Simulation summary

With r2SCAN+rVV10, we obtain for CoNi (R-3m) an electronic DOS in a window of about ±0.2 eV centered on the Fermi energy of 1.004 states/eV per atom, a mean Fermi speed of 3.833 10⁵ m/s, a near-EF spin polarization of -73.28 % and a largest single-site spin moment (m_max) of 1.921 μ_B. As measured, CoNi (alloy, Fm-3m) has an ordered moment of 1.8 μB (for Co, neutron diffuse scattering). With PBEsol, we obtain for HfZr2TiN2 (Pm) (remark: without LO-TO splitting) a highest optical phonon frequency at Γ of 575 1/cm. With r²SCAN, we obtain for NbRuIrCo (Pmmm) (at 4.5 GPa) a frequency of the lowest Γ-point optical mode (negative values denote imaginary frequencies) of 148.0 1/cm. With PBE0+SOC, we obtain for ordered Cd0.75Zn0.25S (R3m) a computed minimum direct energy gap of 2.873 eV. Calculations on L12 Ni3Ge (ε_[111] = +0.8%, uniaxial) with r²SCAN (remark: without LO-TO splitting) yield a highest optical phonon frequency at Γ of 298 1/cm. Calculations on Pb2Cd2S3Te (Cm) with PBEsol yield a formation energy from the elements of -0.5 eV/atom. With HSE06, we obtain for SrRhSb (P63/mmc) an electronic DOS in a window of about ±0.2 eV centered on the Fermi energy of 0.827 states/eV per atom. Calculations on HfMg2O4 (C2/m) (-1.5% (100) biaxial strain) with SevenNet-l3i5 (machine-learned potential) yield a total energy per atom referenced to zero strain of 4.451 meV/atom and an average in-plane stress (tensile positive) of -3.652 GPa. Calculations on CsNaPH (P3m1) with SG4 yield an average volume per atom of 26 Å³/atom. With r2SCAN+rVV10, we obtain for ZnTiSc2 (P4/mmm) an electronic DOS in a window of about ±0.2 eV centered on the Fermi energy of 0.889 states/eV per atom and a mean Fermi speed of 2.322 10⁵ m/s. Calculations on ordered SnS1.75Se0.25 (Cm) with r2SCAN+D3(BJ) yield an average volume per atom of 24 Å³/atom. With HSE06, we obtain for CuPdZrMg (F-43m) (remark: doubtful: it includes the strain energy of another functional's geometry) a formation energy from the elements of -0.5 eV/atom. Calculations on Cu3Pt (Pm-3m) with PET-OMAD-S (machine-learned potential) yield an average volume per atom of 12 Å³/atom. Calculations on chalcopyrite InLiS2 with r2SCAN+rVV10 yield an average volume per atom of 22 Å³/atom. When InLiS2 (Pna21) is measured, the volume is 22.43 Å³/atom (diffraction). Calculations on MgCdSn2As4 (I-4) with PET-OMat-S (machine-learned potential) yield a single-crystal elastic constant C44 of 29.01 GPa, a Poisson's ratio (Hill) of 0.297, a longitudinal sound velocity vl (polycrystalline) of 3.895 km s⁻¹, a transverse elastic wave velocity in the polycrystal of 2.094 km s⁻¹ and a θD from the mean sound velocity of 226.4 K. With HISS, we obtain for Zn4Au4Y2CaSr (C2/m) (-1.2% (001) biaxial strain) (remark: doubtful: the average over energy may be far from the value at the Fermi level itself, and can even change the other way) an electronic DOS in a window of about ±0.4 eV centered on the Fermi energy of 0.497 states/eV per atom. Calculations on AlAu4Ti (Cmmm) with PBEsol (remark: without LO-TO splitting) yield a highest optical phonon frequency at Γ of 236 1/cm. With SevenNet-0 (machine-learned potential), we obtain for Pt3Ru6NbTa2 (C2/m) a frequency of the lowest Γ-point optical mode (negative values denote imaginary frequencies) of 53.24 1/cm. Calculations on CaAl2Te4 (P4/nbm) with TASK yield a CBM effective mass of 0.40 m_0. Calculations on Rh5W3 (Amm2) (at 3 GPa) with r²SCAN yield a frequency of the lowest Γ-point optical mode (negative values denote imaginary frequencies) of 98.23 1/cm. Calculations on InMg5Si (P4/mmm) with r2SCAN+D3(BJ) yield a computed band gap Eg of 0.0 eV. With PET-OMat-S+D3(BJ) (machine-learned potential), we obtain for NaH2N (P-42_1m) (-0.5% (001) biaxial strain) a frequency of the lowest Γ-point optical mode (negative values denote imaginary frequencies) of 143.5 1/cm. Calculations on Al3ScGeO8 (Cm) with MACE-MPA-0+D3(BJ) (machine-learned potential) yield a formation energy from the elements of -3.0 eV/atom. With HSE06, we obtain for ordered MgSb1.5As0.5 (C2) a density of 4.643 g/cm³, an avg. NN distance rNN of 2.688 Å, a unit cell dimension a of 9.517 Å, a unit-cell parameter b of 8.679 Å, a cell parameter along the c axis of 4.901 Å and an angle between the a and c axes of the conventional cell of 120.2 °. Calculations on V2Zn3CaO8 (R-3m) with r²SCAN yield a formation energy from the elements of -2.2 eV/atom. With r²SCAN, we obtain for ordered PbS0.5Se0.5 (R-3m) a computed band gap Eg of 0.7 eV. Experimentally, PbS0.5Se0.5 (alloy, Fm-3m) has a band gap of 0.33 eV (300 K). With r²SCAN, we obtain for Al6P5As (Pmm2) a mh* (harmonic average over directions) of 0.437 m_0. Calculations on Mg2ZnN2 (C2/m) with HSE06 (remark: without LO-TO splitting) yield a highest optical phonon frequency at Γ of 684 1/cm. Calculations on CsIF6 (R-3) with r2SCAN+D3(BJ)-ATM (remark: without LO-TO splitting) yield a highest optical phonon frequency at Γ of 566 1/cm. With PBEsol, we obtain for MgPb2SSe2 (Imm2) (ε_[100] = -0.75%, uniaxial) a frequency of the lowest Γ-point optical mode (negative values denote imaginary frequencies) of 38.44 1/cm. With PBEsol, we obtain for rutile SnO2 (P4_2/mnm) (+1% (100) biaxial strain) a frequency of the lowest Γ-point optical mode (negative values denote imaginary frequencies) of 107.7 1/cm. With HSE06, we obtain for Pd2Mo (Immm) (remark: without LO-TO splitting) a highest optical phonon frequency at Γ of 218 1/cm.